Formula  Symmetry  Functional  Average volume per atom [Å3/atom]  experiment
theta-Al2Cu  I4/mcm  DFT (PBEsol)  14.4  volume = 14.96 Å³/atom (diffraction)
β-GaS  P63/mmc  PBE+D3(BJ)  21.8  volume = 21.57 Å³/atom (diffraction)
PdNi3GeSi  P21/m  DFT (PBE)  12.4  -
FeB-type LaSi  Pnma  PET-MAD-S 1.6 (machine-learned potential)  25.5  volume = 25.16 Å³/atom (diffraction)
PdSeS  Pca21  revTPSS  20.8  -
BaSrBi  I4/mmm  PET-MAD-S 1.6 (machine-learned potential)  41.4  -
NbWS2Se2  Pmm2  GFN1-xTB (tight binding)  17.3  -
Ge3C  P-4m2  MACE-MPA-0 (machine-learned potential)  16.7  -
zinc-blende AlP  -  PET-OMat-S (machine-learned potential)  20.9  -
VBr3  R-3  optB88-vdW  26.6  -
SiO2  C2221  rigid-ion Morse (force field)  15.2  volume = 15.08 Å³/atom (diffraction)
W3MoSeS5Te2  Pm  PET-OMat-S+D3(BJ) (machine-learned potential)  19.8  -
GaSb  -  PBEsol+D3(BJ)  27.6  -
W2MoSi3Ge3  C2  DFT (PBEsol)  14.1  -
ordered W0.5Mo0.5N  P3m1  SevenNet-l3i5 (machine-learned potential)  11.9  -
TaVB4  Immm  PET-OMAD-S (machine-learned potential)  8.4  -
alpha-Sn  Fd-3m  DFT (r2SCAN)  35.4  volume = 34.19 Å³/atom (diffraction)
La2SeO6  C2/c  MACE-MPA-0+D3(BJ) (machine-learned potential)  14.3  -
monoclinic As2Te3  -  DFT (PBE)  30.3  volume = 28.47 Å³/atom (diffraction)
ordered MoS1.5Se0.5  C2/m  PET-OMat-S+D3(BJ) (machine-learned potential)  18.1  -
Ni3Fe  Pmmn  DFT (PBEsol)  10.6  Ni3Fe (Pm-3m): volume = 11.14 Å³/atom (diffraction)
B3PN2  Cmc21  MACE-MPA-0 (machine-learned potential)  8.2  -
zinc-blende GaP  F-43m  optB88-vdW  21.1  volume = 20.24 Å³/atom (diffraction)
Hf2TiSnS8  Cm  PET-MAD-S 1.6+D3(BJ) (machine-learned potential)  21.8  -
Ta2WNb2MoC3N3  Cm  PET-OMat-S (machine-learned potential)  10.7  -
AlIn3N4  P3m1  DFT (PBE)  14.6  -
Al2GaPSb2  I-4m2  DFT (LDA)  25.1  -
Ca3AsPO8  R3m  SevenNet-l3i5 (machine-learned potential)  12.5  -
In2AlGaO6  R3  rSCAN  10.6  -
MgCl2  Pmma  r2SCAN+D3(BJ)  22.3  MgCl2 (P-3m1): volume = 22.68 Å³/atom (diffraction)
Cd2Zn2S3Te  P3m1  DFT (PBEsol)  23.9  -
BaSrPb2O6  Imm2  revPBE  16.4  -